Compound	Space group	Case	experiment	Functional	a-axis length [Å]	Unit-cell parameter c [Å]	ρ [g cm⁻³]	Average distance from each atom to its closest neighbor [Å]	Minimum distance from Al to its nearest neighbors [Å]	Longest Al bond length in the first coordination shell [Å]
delta-Al3Pd2	P-3m1, trigonal	under an applied pressure of 4.5 GPa	Al3Pd2 (P-3m1) at ambient pressure: a = 4.227, c = 5.167 Å; Al3Pd2 (P-3m1) at ambient pressure: density 6.132 g/cm³ (X-ray)	r²SCAN	4.167	5.129	6.324	2.509	2.502	3.017